Cl2Cu2P2W (Fmm2, orthorhombic), nanosheet, thickness of 2 layers
functional: r2SCAN+D3(BJ)
remark: doubtful
ionization potential: 3.74 eV

GeO8SiSn2(100) surface (Cmm2, orthorhombic), thickness t = 9.6 Å
functional: HSE06@PBE
calculated band gap: 2.55 eV

delta-NW(11-20) surface, thickness t = 7.2 Å
functional: PBE
mean distance to the nearest neighbour: 2.139 Å
distance between the film's outermost nuclei: 5.593 Å
shortest distance between two atoms: 2.100 Å

rock-salt NSc(001) surface (Fm-3m, cubic), thickness t = 13.4 Å
functional: PBE
remark: doubtful: it includes the strain energy of another functional's geometry
surface energy: 1.14 J/m²

AsP3S12Zr2 (Pm, monoclinic)
functional: PBE
transverse speed of sound in a polycrystal: 2.028 km/s
elastic Debye temperature: 226.0 K

C2HfTi (P4/mmm, tetragonal), neutral titanium-on-hafnium antisite defect, 32-atom supercell, referenced to the pure elements
functional: r²SCAN
defect formation energy: 0.24 eV

GePt2Si (Pmn21, orthorhombic)
functional: PBE
density of states within about 0.2 eV of the Fermi level: 0.233 states/eV per atom

Ge5Si6Sn (P31m, trigonal)
functional: PBE
remark: doubtful: the gap is so narrow that the bands may be inverted
mean electron mass: 0.35 electron masses

W4SeTe7 (Pm), Mo substituting for W (site 1 of 4), 1 in 8
functional: optB88-vdW
calculated widest gap near the Fermi level: 0.802 eV
calculated gap between filled and empty levels: 0.802 eV

La4Pb3 (I-43d, cubic)
functional: PBEsol
volume: 33.2 Å³ per atom
experiment: volume = 33.81 Å³/atom (diffraction)

AgAlCl4 (C2/m, monoclinic), nanosheet, thickness of 4 layers
functional: HSE06@PBE
ionization potential: 7.67 eV

PbSe3SnZn (P3m1, trigonal), neutral selenium vacancy (next to 3 Pb and 3 Sn), 24-atom host supercell
functional: RPBE
density of states within about 0.4 eV of the Fermi level: 0.158 states/eV per atom

CoGeNiSi (Pmn21, orthorhombic)
functional: PET-OMat-S (machine-learned potential)
volume: 12.7 Å³ per atom

Al4AsP2Sb (Amm2, orthorhombic)
functional: PBE
calculated band gap: 0.51 eV

C6HfNb3Ti2(100) surface (C2/m, monoclinic), thickness t = 19.9 Å
functional: PET-OMat-S (machine-learned potential)
surface energy: 1.48 J/m²

NbMoSe3Te (P3m1), neutral Se vacancy (site 2 of 3), 24-atom cell
functional: LDA
density of states within about 0.4 eV of the Fermi level: 0.317 states/eV per atom